α-SnSe (Pnma) by rev-vdW-DF2 => G_H 18.36 GPa, Young's modulus (Voigt–Reuss–Hill average) 45.66 GPa, ν (Hill average) 0.243 [expt.: shear modulus = 16 GPa (α), Young's modulus = 39 GPa (α), Poisson's ratio = 0.22 (α)]
Cu2ZnHfO4 (P-3m1) by MACE-MPA-0 (machine-learned potential) => G_H 17.27 GPa, Young's modulus (Voigt–Reuss–Hill average) 49.78 GPa, C11 181.9 GPa, C12 89.93 GPa, C13 119.9 GPa, C33 295.6 GPa
Ti4S7Se (R3m), on the lattice of Ge4S7Se by PET-OMAD-S (machine-learned potential) => G_H 26.86 GPa, Young's modulus (Voigt–Reuss–Hill average) 67.21 GPa, C11 80.91 GPa, C12 26.70 GPa, C13 24.12 GPa, C33 93.61 GPa
ordered In0.5Ga0.25Al0.25N (P-42m) by MACE-MPA-0 (machine-learned potential) => G_H 63.23 GPa, Young's modulus (Voigt–Reuss–Hill average) 163.5 GPa, C11 181.2 GPa, C12 108.1 GPa, C13 106.3 GPa, C33 181.7 GPa
CuInSTe (I212121) by PET-OMat-S (machine-learned potential) => G_H 19.66 GPa, Young's modulus (Voigt–Reuss–Hill average) 52.31 GPa
CdS2 (Pa-3), on the lattice of ZnS2 by DFT (PBE) => G_H 30.97 GPa, Young's modulus (Voigt–Reuss–Hill average) 86.43 GPa, C11 197.7 GPa, C12 107.9 GPa, C44 24.06 GPa
Co2Ni2Cu4Al7 (P3m1) by EAM (force field) => G_H 22.91 GPa, Young's modulus (Voigt–Reuss–Hill average) 63.83 GPa, C11 141.0 GPa, C12 106.9 GPa, C13 70.68 GPa, C33 129.6 GPa
TiWSi4 (F222) by MACE-MPA-0 (machine-learned potential) => G_H 143.9 GPa, Young's modulus (Voigt–Reuss–Hill average) 353.0 GPa, ν (Hill average) 0.226, polycrystalline longitudinal sound velocity 7.644 km s⁻¹, aggregate shear-wave velocity V_S 4.546 km s⁻¹, Debye characteristic temperature from elastic data 626.7 K
Gd2O3 (P-4m2) by DFT (PBEsol) => G_H 45.90 GPa, Young's modulus (Voigt–Reuss–Hill average) 121.2 GPa, C11 189.1 GPa, C12 96.90 GPa, C13 59.75 GPa, C33 198.7 GPa [expt.: Gd2O3 (C2/m): shear modulus = 58.8 GPa (polycrystal, room-temperature moduli extrapolated linearly to zero porosity); Gd2O3 (phase not stated): Young's modulus = 124 GPa (ceramic, containing about 2% Tb, sintered at 1500 C)]
Al2O3 (R-3) by r2SCAN+D3(BJ) => G_H 144.3 GPa, Young's modulus (Voigt–Reuss–Hill average) 353.6 GPa, C11 499.5 GPa, C12 136.5 GPa, C13 79.24 GPa [expt.: Al2O3 (R-3c): shear modulus = 160 GPa (typical, >99% Al2O3 sintered ceramic); Al2O3 (phase not stated): Young's modulus = 400 GPa (platelets)]
Hf3CoNiSi3 (Amm2) by SevenNet-0 (machine-learned potential) => G_H 45.98 GPa, Young's modulus (Voigt–Reuss–Hill average) 126.6 GPa
TaTi3Si4 (Pm) by PET-OMAD-S (machine-learned potential) => G_H 102.0 GPa, Young's modulus (Voigt–Reuss–Hill average) 251.3 GPa